formula & space group & case & functional & remark & result & lab value \\
\hline
LuTeF & R-3m & - & HSE06@PBE & - & calculated band gap 1.00 eV & - \\
ordered LiTa$_{0.5}$Nb$_{0.5}$O$_3$ & R3 & (0001) in-plane biaxial strain of +0.75% & GGA-PBE & - & strain perpendicular to the (0001) plane -0.418 % & - \\
TiWO$_5$ & Cc & (100) in-plane biaxial strain of +2.4% & HSE & - & calculated smallest direct gap 3.566 eV & - \\
ordered Sn$_{0.125}$Ge$_{0.625}$Si$_{0.25}$ & P3m1 & P3m1-ordered, unlike-pair fraction 10% & PET-MAD-S 1.6 (machine-learned potential) & - & total energy minus that of the P3m1 configuration in which 20% of pairs are unlike -1.649 meV per atom & - \\
PbHfO$_3$ & Cm & - & DFT-LDA & - & harmonic average of the effective mass of holes over crystal directions 0.861 m_0 & - \\
ordered W$_{0.5}$Mo$_{0.5}$ & Cmmm & (100) in-plane biaxial strain of -3% & GGA-PBE & - & atomic volume 15.4 Å³/atom & - \\
LuYTa$_2$O$_8$ & C2 & - & GGA-PBE & - & atomic volume 12.4 Å³/atom & - \\
LiZnN & P4/nmm & - & GGA-PBE & - & atomic volume 10.5 Å³/atom & LiZnN (F-43m): volume 9.67 Å³/atom (diffraction) \\
fluorite-type NbH2 & Fm-3m & - & PET-OMat-S (machine-learned potential) & - & polycrystalline longitudinal sound velocity 6.671 km/s; polycrystalline transverse sound velocity 3.366 km/s; Debye temperature from elastic constants 561.7 K & - \\
CsTiICl$_2$ & P4/mmm & - & GGA-PBE & - & electronic density of states near the Fermi level (within about 0.2 eV) 0.720 states/eV per atom; spin polarisation in the vicinity of the Fermi level 100 %; maximum local spin moment 1.471 μB & - \\
SrAg$_2$Si$_2$ & I4/mmm & (001) in-plane biaxial strain of +2% & GGA-PBEsol & without LO-TO splitting & ω$_{max}$(Γ) 393 cm-1 & - \\
TiAl$_3$N$_4$ & P$\bar{4}$3m & - & GGA-PBEsol & doubtful & spin polarisation in the vicinity of the Fermi level 26.47 % & - \\
ordered In$_{0.25}$Ga$_{0.75}$Se$_{0.75}$S$_{0.25}$ & P3m1 & - & PBE+D3(BJ) & - & harmonic average of the effective mass of holes over crystal directions 0.244 m_0; Hill-averaged shear modulus G$_H$ 19.08 GPa; modulus of elasticity (Hill average) 47.41 GPa; C$_{11}$ 86.88 GPa; C$_{12}$ 24.24 GPa & - \\
ordered PbS$_{0.25}$Se$_{0.25}$Te$_{0.5}$ & Pm & - & DFT-LDA & doubtful: it includes the strain energy of another functional's geometry & formation enthalpy -0.40 eV per atom & - \\
Ta2NbP3 & P3m1 & - & PET-OMat-S (machine-learned potential) & doubtful: it relaxed to a cell whose proportions differ from the given one's by over 8%; without LO-TO splitting & ω$_{max}$(Γ) 436 cm-1 & - \\
FeZnTe$_2$ & P$\bar{4}$m2 & - & GGA-PBEsol & - & formation enthalpy -0.02 eV per atom & - \\
HfVS4 & P-6m2 & spins alternating (0001) planes & PBE+D3(BJ) & - & electronic density of states near the Fermi level (within about 0.4 eV) 0.340 states/eV per atom; maximum local spin moment 0.822 μB; energy difference E − E$_{FM}$ (reference initialized as FM) 2.60 meV per V atom & - \\
Co$_2$PtSi$_6$ & Immm & - & PW91 & - & formation enthalpy -0.40 eV per atom & - \\
MgSiO3 & R3c & - & MACE-MPA-0 (machine-learned potential) & - & Hill-averaged shear modulus G$_H$ 133.8 GPa; modulus of elasticity (Hill average) 332.7 GPa; C$_{11}$ 447.0 GPa; C$_{12}$ 151.6 GPa; C$_{13}$ 99.78 GPa; C$_{33}$ 367.5 GPa & MgSiO3 (perovskite): shear modulus 177 GPa (single crystal, aggregate average, Brillouin spectroscopy); MgSiO3 (phase not stated): Young's modulus 90 GPa (ceramic) \\
ordered CdSn$_{0.5}$Ge$_{0.5}$O$_3$ & R3 & - & GGA-PBEsol & - & crystallographic density D$_x$ 7.491 g/cm^3; mean NN distance 1.984 angstrom; cell length a 5.407 angstrom; average of the 6 shortest interatomic distances from the Cd site 2.369 angstrom & - \\
NbSn$_2$S$_3$Se$_3$ & P3m1 & at 0.5 GPa & rev-vdW-DF2 & - & cell length a 3.642 angstrom; unit-cell parameter c 17.77 angstrom; crystallographic density D$_x$ 5.395 g/cm^3; mean NN distance 2.613 angstrom; average of the 6 shortest interatomic distances from the Nb site 2.639 angstrom & - \\
ordered Ge$_{0.5}$Sn$_{0.5}$Se$_2$ & Imma & - & r²SCAN & - & formation enthalpy -0.27 eV per atom & - \\
Sr$_2$PbNbO$_6$ & P4/mmm & - & r²SCAN & - & crystallographic density D$_x$ 6.436 g/cm^3; mean NN distance 2.212 angstrom; cell length a 4.176 angstrom; unit-cell parameter c 8.453 angstrom; average of the 6 shortest interatomic distances from the Pb site 2.161 angstrom & - \\
CuFePt$_2$F$_{12}$ & P$\bar{1}$ & -0.75% [100] uniaxial strain & GGA-PBEsol & - & maximum local spin moment 3.885 μB; total energy per atom referenced to zero strain 0.148 meV per atom; uniaxial stress σ (positive in tension) -0.221 GPa & - \\